[PBE] ordered Zr0.5Ti0.5O2 [Cmmm], uniaxial strain ∥ [001]: +3%, transverse dimensions constant: theoretical band gap = 2.05 eV [lab value: unstrained Zr0.5Ti0.5O2 (alloy, Pbcn): band gap 3.65 eV (diffuse reflectance at room temperature)]
[HSE06] HfO6Pb2Ti [Pmm2]: theoretical band gap = 3.48 eV
[WC] Cu2GaO4Sc [P-3m1]: theoretical band gap = 1.03 eV
[LDA] N2NbRu [P3m1], at p = 6 GPa: theoretical band gap = 0.00 eV